First-principles data

Calculations on a (100)-oriented surface of Ag1 Te5 (Cmcm, no. 63) with r2SCAN+rVV10 yield an E_surf of 0.36 J m-2.

Calculations on rock-salt SrPo with DFT-r2SCAN yield an a-axis lattice thermal conductivity at room temperature (r2SCAN, phonon BTE) of 6.29 W/(m·K), a κ_lat,b (300 K, BTE, r2SCAN) of 6.29 W/(m·K), a lattice contribution to the c-axis thermal conductivity at room temperature from Boltzmann transport theory at the r2SCAN level of 6.29 W/(m·K), a Λ at κ_cum/κL = 0.5 (r2SCAN phonon BTE, 300 K) of 30.9 nm, an isotropic average of the lattice thermal conductivity tensor at room temperature without isotopic disorder (phonon Boltzmann equation, r2SCAN meta-GGA) of 6.30 W/(m·K) and a four-phonon scattering fraction for heat-carrying modes at room temperature from the Boltzmann transport equation with r2SCAN of 14.8 %.

With DFT-r2SCAN, we obtain for Si3 Ti3 V2 (P6₃/mcm, no. 193) a ρ of 4.79 g/cm^3, an energy above the lowest-energy combination of other phases of -33 meV per atom and an electronic density of states at the Fermi level N(EF) of 0.44 per eV per atom.

Calculations on Ca10 O24 P6 Se1 (P-3, no. 147) with DFT-r2SCAN yield a mean atomic volume of 13.0 Å^3/atom. In the lab, Ca10 O24 P6 Se1 (P-3) shows a volume of 13.04 Å³/atom (diffraction).

With linear response in r2SCAN, we obtain for Ni3 Si4 (R-3m, no. 166) a total EPC strength of 0.45.

Calculations on Mg1 O3 Zr1 (R-3, no. 148) with derived from first-order quasi-harmonic phonons in HSE06 (with r2SCAN's k-mesh correction) yield a HSE06 thermoelastic relaxation strength Δ at room temperature of 11.12 parts per thousand.

With Boltzmann equation in r2SCAN, we obtain for Cd2 O4 Ti1 (P4₃22, no. 95) an off-diagonal share of the lattice thermal conductivity at room temperature from r2SCAN Boltzmann transport of 15.90 %, a max/min LTC anisotropy at room temperature (DFT-r2SCAN + BTE) of 1.00, a lattice contribution to the thermal conductivity along the least conducting axis at room temperature, calculated by solving the BTE with the r²SCAN functional of 3.67 W/(m·K), a mean relative spectral width of the phonon modes at room temperature from Boltzmann transport theory at the r²SCAN level of 4.34 % and an average κL (r2SCAN, 300 K) of 3.68 W/(m·K).

Calculations on In2 Sb2 Sn3 (Pnnm, no. 58) with Meep, on r2SCAN+rVV10 yield a contrast of the reticle's dense line/space pattern of 93.6 % and a best focus (BF) difference between two pitches on the photomask of 18.7 nm.

With DFT-r2SCAN, we obtain for the (103) surface of V4MoMn (P4/mmm) an E_surf of 2.56 J m-2.

With r2SCAN+U with the gap of G0W0 from r2SCAN, with independent particles, we obtain for Cr2 O11 Ta2 (P2₁/m, no. 11) (gap: G0W0, wavelength: 193, period: 100, width: 30, height: 150) a real part of the film's complex refractive index at 193 nm of 2.27 and an extinction coefficient κ of the film at a wavelength of 193 nm of 1.36.

Calculations on the (110) surface of CsTlMnCl4 (P4/nmm) with r2SCAN+U yield an E_surf of 0.20 J m-2.

With DFT-r2SCAN, we obtain for a (0001)-oriented surface of ordered Hf₁.₅Zr₀.₅C (R-3m, no. 166) a WF of 4.58 eV.

With DFT-r2SCAN, we obtain for the (010) surface of BeAl2SiN4 (Pc) an E_surf of 1.87 J m-2.

With DFT-HSE06, we obtain for K1 La1 Na1 Nb1 O5 (P4/nmm, no. 129) (remark: without LO-TO splitting) a highest optical phonon frequency at Γ of 823 cm^-1.

Calculations on Mg2 N8 Si5 (Cc, no. 9) with DFT-r2SCAN yield an a-axis lattice thermal conductivity at room temperature (r2SCAN, phonon BTE) of 9.77 W/(m·K), a κ_lat,b (300 K, BTE, r2SCAN) of 6.64 W/(m·K), a lattice contribution to the c-axis thermal conductivity at room temperature from Boltzmann transport theory at the r2SCAN level of 11.71 W/(m·K), a Λ at κ_cum/κL = 0.5 (r2SCAN phonon BTE, 300 K) of 174.1 nm, an isotropic average of the lattice thermal conductivity tensor at room temperature without isotopic disorder (phonon Boltzmann equation, r2SCAN meta-GGA) of 9.21 W/(m·K) and a four-phonon scattering fraction for heat-carrying modes at room temperature from the Boltzmann transport equation with r2SCAN of 8.4 %.

Calculations on Al4 Co5 Fe1 (P4/mmm, no. 123) with DFT-r2SCAN yield a highest magnetic moment on any atom of 3.04 Bohr magnetons, a magnetization of 0.57 T, an abs(P(EF)) of 50 % and an energetic preference for ferromagnetism over the lowest-lying alternative ordering of 8 meV per magnetic atom.

With DFT-r2SCAN, we obtain for Sr4V4O11 (C2/m) an incompressibility of 125 GPa.

Calculations on η-Ti₃NiAl₂N with DFT-PBEsol yield an electrical resistivity at 300 K of 81.0 μΩ·cm.

Calculations on G-phase Ti₆Co₇Al₁₆ with DFT-r2SCAN yield a magnetic moment per atom of 0.13 Bohr magnetons per atom.

With r2SCAN+rVV10, we obtain for chalcopyrite-type CuPN₂ an a-axis lattice thermal conductivity at room temperature (r2SCAN, phonon BTE) of 15.36 W/(m·K), a κ_lat,b (300 K, BTE, r2SCAN) of 15.36 W/(m·K), a lattice contribution to the c-axis thermal conductivity at room temperature from Boltzmann transport theory at the r2SCAN level of 19.32 W/(m·K), a Λ at κ_cum/κL = 0.5 (r2SCAN phonon BTE, 300 K) of 342.5 nm, an isotropic average of the lattice thermal conductivity tensor at room temperature without isotopic disorder (phonon Boltzmann equation, r2SCAN meta-GGA) of 16.74 W/(m·K) and a four-phonon scattering fraction for heat-carrying modes at room temperature from the Boltzmann transport equation with r2SCAN of 17.0 %.

Calculations on Ba1 F1 Mn1 P1 (P4/nmm, no. 129) with DFT-HSE06 yield a Δn at 193 nm (HSE06 bands) of 0.020 and a n(193 nm, HSE06) of 1.69.

Calculations on CuCdAlTe3 (Cm) with an independent-particle absorption spectrum (r2SCAN, shifted to HSE06's gap) yield a computed absorption onset relative to the band gap of 0.26 eV, a double refraction for 589 nm light of 0.285 and a real refractive index (589 nm) of 3.16.

Calculations on kyanite (Al₂SiO₅) (P-1, no. 2) with r2SCAN+rVV10 yield an enthalpy of formation of -3.26 eV/atom. Experiment gives it a formation enthalpy of -3.3577 eV/atom (kyanite, 298.15 K).

Calculations on a (101)-oriented surface of Ba1 Cu2 O2 (I4₁/amd, no. 141) with r2SCAN+U yield an E_surf of 0.83 J m-2.